crystal	space group	system	functional	remark	bulk modulus B$_{0}$ [GPa]	lab value
ferroelectric sodium nitrite	-	-	PET-MAD, Reuss's bound at 300 K, on a structure that the potential relaxed and DFT didn't	-	22	bulk modulus 21.9 GPa (single crystal, X-ray diffraction in a diamond anvil cell)
C15 Cr$_{2}$Zr	Fd-3m, cubic	-	r²SCAN+D3	-	73	bulk modulus 162 GPa (C15)
FeBaSi$_{4}$O$_{10}$	P4/ncc, tetragonal	-	r²SCAN+U	-	89	bulk modulus 62 GPa (gillespite I (tetragonal), single crystal, isothermal, static compression)
chalcopyrite ZnSiP2	I-42d	-	PBE0	-	93	bulk modulus 97.5 GPa (powder)
Cs$_{2}$W$_{3}$O$_{12}$Te	P6$_{3}$, hexagonal	-	BLYP, Reuss's bound, as under hydrostatic pressure	-	32	-
matlockite-type lead bromofluoride	-	-	optB88-vdW, Reuss's bound, as under hydrostatic pressure	-	42	-
ferric oxychloride (FeOCl)	Pmmn, orthorhombic	-	optB88-vdW, Reuss's bound, as under hydrostatic pressure	-	31	bulk modulus 45 GPa (FeOCl type, 6 K, XRD equation of state)
ZrGeO4	I41/a	-	PBEsol, Reuss's bound at 300 K, on the crystal relaxed again in that	-	212	bulk modulus 238 GPa
orthorhombic zinc monoantimonide	Pbca, orthorhombic	-	vdW-DF-cx	-	55	bulk modulus 54.8 GPa (roughly, at 300 K, from ultrasonic elastic constants)
Sr$_{2}$Co$_{2}$O$_{5}$ (strontium cobalt oxide)	Ima2, orthorhombic	-	PBE0	-	105	-
hemimorphite (Zn$_{4}$Si$_{2}$O$_{7}$(OH)$_{2}$·H$_{2}$O)	-	-	BLYP	-	75	bulk modulus 74 GPa (orthorhombic hemimorphite, Brillouin spectroscopy)
nickel orthovanadate (Ni$_{3}$V$_{2}$O$_{8}$)	Cmce, orthorhombic	-	PBE+U	-	122	bulk modulus 139 GPa (orthorhombic, kagome staircase, 298 K, third-order Birch-Murnaghan fit, hydrostatic data to 7.6 GPa, high-pressure powder XRD)
B2 AgMg	-	-	BEEF-vdW	-	59	bulk modulus 66.2 GPa (single crystal, 250 K, adiabatic)
monoclinic zirconium dioxide	P2$_{1}$/c, monoclinic	-	vdW-DF3-opt2	-	168	bulk modulus 210 GPa (ZrO2 type, 7-coordinated)
calcium titanium silicate (CaTiSiO$_{5}$)	C2/c, monoclinic	based on the r2SCAN crystal structure	RPA	Reuss's bound; only a stand-in for this quantity	128	bulk modulus 131.4 GPa (titanite A2/a, isothermal, high-pressure A2/a phase, fit to data above 3.6 GPa, K' fixed at 4, high-pressure X-ray diffraction)
rhombohedral antimony	-	-	PBE	-	34	bulk modulus 38.3 GPa (298 K)